DFT results

ScAgF4 (space group R-3m) by PET-MAD-S 1.6+D3(BJ) (machine-learned potential) -> single-crystal elastic constant C44 28.78 GPa, polycrystalline Poisson's ratio ν (Hill average) 0.356, polycrystalline P-wave velocity 5.064 km s⁻¹, shear sound speed (polycrystalline) 2.397 km s⁻¹, Debye temperature (elastic) 343.1 K
NbScPb2O6 (space group Amm2, #38) by GGA-PBE -> calculated min. direct gap 2.612 eV [experiment: NbScPb2O6 (alloy, Pm-3m): band gap 3.2 eV (optical absorption edge)]
NbSiC2 (space group P63mc, #186) by RPBE -> density of states within about 0.2 eV of the Fermi energy 0.423 states/eV per atom
Hf5C4N (space group R-3m, #166), +2.4% biaxial strain parallel to (0001) by GGA-PBEsol -> density of states within about 0.2 eV of the Fermi energy 0.151 states/eV per atom, mean in-plane stress σ∥ (positive = tensile) 12.61 GPa
MgZnSe2 (space group P-4m2) by GGA-PBEsol -> cell volume per atom 24.2 Å³/atom
InGa2P3 (space group P63mc) by GGA-PBE -> cell volume per atom 22.7 Å³/atom
Zn2BeSe3 (space group Immm, #71) by GGA-PBE (remark: doubtful) -> density of states within about 0.2 eV of the Fermi energy 0.208 states/eV per atom
RhIrO4 (space group Cmmm), at 8 GPa by GGA-PBEsol -> lowest Γ-point phonon frequency excluding acoustic modes (imaginary reported as negative) 138.4 cm-1
ZnCdBeSe3 (space group P3m1, #156) by MACE-MPA-0 (machine-learned potential) -> single-crystal elastic constant C44 18.18 GPa, polycrystalline Poisson's ratio ν (Hill average) 0.324, polycrystalline P-wave velocity 4.137 km s⁻¹, shear sound speed (polycrystalline) 2.110 km s⁻¹, Debye temperature (elastic) 245.6 K
ferroelectric NaNO2 by GGA-PBE -> lowest Γ-point phonon frequency excluding acoustic modes (imaginary reported as negative) 128.2 cm-1
Zn3CdSeSTe2 (space group Cm, #8) by GGA-PBEsol -> formation energy -0.50 eV per atom
AgMo (space group Cmmm, #65) by GGA-PBE -> density of states within about 0.2 eV of the Fermi energy 0.677 states/eV per atom
ZrHf3O8 (space group P-42m, #111), -3% [001] uniaxial strain, lateral dimensions fixed by HSE06@PBE -> calculated E_gap 6.17 eV
MoSSe, 2D form by revPBE (remark: without LO-TO splitting) -> highest optical phonon frequency at Γ 422 cm-1
B4Al2N5P (space group P3m1, #156) by MACE-MPA-0 (machine-learned potential) -> cell volume per atom 8.9 Å³/atom
KNaCl2 (space group R-3m, #166), lattice parameters set to NaAgCl2 values by PBE+D3(BJ) -> calculated E_gap 5.77 eV
AgK3Cs2O2Te (space group P-4m2, #115) by LDA (remark: doubtful: it includes the strain energy of another functional's geometry) -> formation energy -1.09 eV per atom
ZnGaAl (space group P4mm) by PET-MAD-S 1.6 (machine-learned potential) (remark: doubtful: it relaxed to a cell whose proportions differ from the given one's by over 8%) -> Voigt–Reuss–Hill shear modulus 18.17 GPa, Young's modulus (Voigt–Reuss–Hill average) 49.96 GPa, single-crystal elastic constant C11 80.02 GPa, single-crystal elastic constant C12 60.24 GPa, single-crystal elastic constant C13 50.19 GPa, single-crystal elastic constant C33 124.7 GPa
Nb2CaBaO6 (space group P4/mmm, #123) by SevenNet-0 (machine-learned potential) (remark: without LO-TO splitting) -> highest optical phonon frequency at Γ 658 cm-1
Cd4CsAs3 (space group P4/mmm, #123) by PET-MAD-S 1.6 (machine-learned potential) (remark: without LO-TO splitting) -> highest optical phonon frequency at Γ 183 cm-1
Pd6FeMn (space group P4/mmm, #123) by GGA-PBEsol -> formation energy -0.14 eV per atom
Sb2GaN3 (space group P3m1, #156) by GGA-PBEsol -> density ρ 5.868 g/cm³, average nearest-neighbor distance ⟨dNN⟩ 2.063 Å, lattice constant a 3.237 Å, c-axis length 22.16 Å, average nearest-neighbor distance at the 4-coordinate Sb site 2.409 Å
Zn3Cd2MgO6 (space group C222, #21), -1% biaxial strain parallel to (010) by HSE06@PBE -> calculated E_gap 2.01 eV
AlNb3C2 (space group P63/mmc, #194), -2% biaxial strain parallel to (0001) by r²SCAN -> out-of-plane strain normal to (0001) 1.488 %
GeS, 2D form, -0.75% uniaxial strain along the shortest lattice vector by GGA-PBE -> strain energy Es 0.076 meV atom⁻¹, uniaxial stress (tension positive) -0.115 N/m
BiSbSe3, 2D form, -1% uniaxial strain along the shortest lattice vector by LDA -> calculated min. direct gap 1.127 eV
Fe2Li2PAs (space group P4mm, #99) by MACE-MPA-0 (machine-learned potential) -> bulk elastic modulus 70 GPa
NbZr (space group Cmmm, #65) by GGA-PBEsol -> density of states within about 0.2 eV of the Fermi energy 1.714 states/eV per atom, ⟨vF⟩ 4.241 10⁵ m/s, Voigt–Reuss–Hill shear modulus 23.25 GPa, Young's modulus (Voigt–Reuss–Hill average) 65.84 GPa, polycrystalline Poisson's ratio ν (Hill average) 0.416, polycrystalline P-wave velocity 4.526 km s⁻¹
Al2NiNb (space group I-4m2, #119) by PET-OMat-S (machine-learned potential) -> single-crystal elastic constant C44 37.09 GPa, polycrystalline Poisson's ratio ν (Hill average) 0.346, polycrystalline P-wave velocity 5.838 km s⁻¹, shear sound speed (polycrystalline) 2.830 km s⁻¹, Debye temperature (elastic) 385.5 K
TaFeCa2O6 (space group P4/mmm, #123) by GGA-PBE (remark: doubtful: it includes the strain energy of another functional's geometry) -> formation energy -2.53 eV per atom
Ca3CTe (space group Pm-3m, #221) by TPSS -> cell volume per atom 25.5 Å³/atom
CoCr2O4 (space group F-43m), on the lattice of CoGa2O4 by GGA-PBEsol -> largest atomic spin magnetic moment 2.687 Bohr magnetons